Computed values

* cubic V$_6$CoGe (Pm-3, no. 200): r2SCAN+SOC V orbital magnetic moment (spin quantization axis along b) -0.005 μ_B, Co orbital magnetic moment (spin quantization axis along b) 0.041 μ_B
* Co5Ni7 (Cmmm): r2SCAN+SOC magnetic anisotropy constant K 0.16 MJ/m³, MAE 0.010 meV per magnetic atom, magnetic anisotropy field H$_K$ 0.30 T, magnetic hardness parameter κ 0.34, upper limit of the energy product 240 kJ/m³
* orthorhombic Fe$_3$RhPd$_2$ (Cmmm, no. 65): r²SCAN C66 38.1 GPa
* tetragonal TiPd$_2$ (I4/mmm, no. 139), neutral Ti vacancy, Ti-rich: r²SCAN (remark: ends as Pd on Ti's site beside a vacancy of Pd) ΔE$_f$ 2.75 eV
* cubic YInF$_6$ (Fm-3m, no. 225), hole carriers: HSE06+SOC S at carrier concentration 1e+18 cm⁻³ and T = 600 K 885 uV/K, S at carrier concentration 1e+19 cm⁻³ and T = 600 K 686 uV/K, S at carrier concentration 1e+20 cm⁻³ and T = 600 K 488 uV/K, S at carrier concentration 1e+21 cm⁻³ and T = 600 K 290 uV/K
* orthorhombic Ir$_2$CuZn$_3$ (Cmmm, no. 65), 193Ir nuclear gamma resonance (NGR) spectrum: r²SCAN Ir quadrupole splitting 0.20 mm/s, principal component of the electric field gradient at the iridium site 1.23 ×10²¹ V/m², electric field gradient asymmetry η at the iridium nucleus 0.50
* 6H-BTO, interstitial Ba, in the growth limit that most favours this defect: r2SCAN with HSE06 band edges (remark: The perfect crystal gains by a distortion that a defect or a carrier set off in another calculation, so it is probably unstable at 0 K, and these numbers are for the undistorted form) energy of formation for net charge +2 with the electron chemical potential at the VBM 0.58 eV, energy of formation for net charge +1 with the electron chemical potential at the VBM 3.62 eV
* tetragonal GdTbZn$_2$As$_2$O$_2$ (P4mm, no. 99): r2SCAN shifted to the HSE06 gap (remark: 4f levels left out) optical absorption edge at 10 μm⁻¹ (direct transitions only) 3.03 eV
* Ti8Au2C3N3 (P-3m1): r²SCAN principal component of the electric field gradient at the gold site -34.1 ×10²¹ V/m², electric field gradient asymmetry η at the gold nucleus 0.00, magnitude of the Au quadrupole coupling constant 451 MHz, highest NQR transition frequency for Au 225 MHz
* hexagonal KMgP$_3$O$_9$ (P-6c2, no. 188), substitutional N on the O site, 6k position, fractional coordinates 0.43, 0.28, 0.25, growth optimized for forming this defect: r2SCAN with HSE06 band edges (remark: further charges may be stable) formation energy (E$_F$ = E$_g$/2) 1.06 eV
* GaN covered by Al$_{0.9}$Ca$_{0.1}$O$_{1.45}$: r²SCAN (remark: a learned potential made the glass) insulator density 2.934 g/cm3, optical dielectric constant of the insulator 2.705
* triclinic In$_4$Sn$_3$O$_{12}$ (P1, no. 1), neutral Sn vacancy, under Sn-rich growth conditions, 1a site at x = 0.79, y = 0.37, z = 0.72: r²SCAN ΔE$_f$ 9.28 eV
* hexagonal LaCuSn (P6$_3$/mmc, no. 194), hole carriers: HSE06+SOC S at carrier concentration 1e+21 cm⁻³ and T = 300 K 3 uV/K
* orthorhombic Mn$_2$FeIrP$_2$ (Pmc2$_1$, no. 26), 193Ir nuclear gamma resonance (NGR) spectrum: r²SCAN Ir quadrupole splitting -0.75 mm/s, principal component of the electric field gradient at the iridium site -4.87 ×10²¹ V/m², electric field gradient asymmetry η at the iridium nucleus 0.02
* tetragonal Cd$_4$ZnO$_5$ (I4, no. 79): GW (G0W0@HSE06) calculated E$_{gap}$ with SO coupling 1.60 eV; vs experimental value: Cd0.8Zn0.2O (alloy, Fm-3m): optical gap 2.52 eV (film, Optical gap)
* tetragonal Ti$_2$VIr$_2$CuAl$_2$ (P-4m2, no. 115): r2SCAN+SOC magnetic anisotropy constant K 0.24 MJ/m³, MAE 0.17 meV per magnetic atom, magnetic anisotropy field H$_K$ 2.8 T, magnetic hardness parameter κ 2.52, upper limit of the energy product 9 kJ/m³
* Sr2Pd3AuGa4 (P-4m2): r²SCAN magnitude of the Au quadrupole coupling constant 239 MHz, highest NQR transition frequency for Au 119 MHz
* triclinic Mg$_4$TiN$_4$ (P-1, no. 2), substitutional Al on the Ti site, in the growth limit that most favours this defect: r2SCAN with HSE06 band edges (remark: further charges may be stable) formation energy (E$_F$ = E$_g$/2) 1.04 eV
* Sc2Mg2Fe (I4/mmm): r2SCAN+SOC magnetic anisotropy constant K -0.22 MJ/m³, MAE -0.14 meV per magnetic atom
* IrPtB (P21/m): r²SCAN principal component of the electric field gradient at the iridium site -7.52 ×10²¹ V/m², electric field gradient asymmetry η at the iridium nucleus 0.22, magnitude of the Ir quadrupole coupling constant 148 MHz, highest NQR transition frequency for Ir 74.8 MHz, principal component of the electric field gradient at the platinum site -4.83 ×10²¹ V/m², electric field gradient asymmetry η at the platinum nucleus 0.27
* monoclinic La$_2$Ti$_2$O$_5$Se$_2$ (C2/m, no. 12): r2SCAN+SOC (remark: The undoped crystal's own electrons and holes change the coefficient by 10 μV/K or more up to 10¹⁸ per cm³ at 900 K, and the second set's often at heavier doping and lower temperature too. Those values hang on the gap, and on giving electrons and holes the same relaxation time. r2SCAN usually makes a gap too narrow. HSE06 gives these bands a gap of 1.50 eV) Seebeck coeff. (intrinsic, 3rd most conductive direction, 900 K) 136 uV/K
* hexagonal Ta$_4$AuC$_2$S (P-6m2, no. 187), 197Au nuclear gamma resonance (NGR) spectrum: r²SCAN Au quadrupole splitting -4.62 mm/s, principal component of the electric field gradient at the gold site -43.5 ×10²¹ V/m², electric field gradient asymmetry η at the gold nucleus 0.00
* monoclinic Sc$_6$AuAs$_2$Se$_3$ (C2/m, no. 12): r²SCAN principal component of the electric field gradient at the gold site -23.0 ×10²¹ V/m², electric field gradient asymmetry η at the gold nucleus 0.34, magnitude of the Au quadrupole coupling constant 305 MHz, highest NQR transition frequency for Au 155 MHz
* Mg8Pd2Pt (Immm): r²SCAN principal component of the electric field gradient at the platinum site -11.5 ×10²¹ V/m², electric field gradient asymmetry η at the platinum nucleus 0.44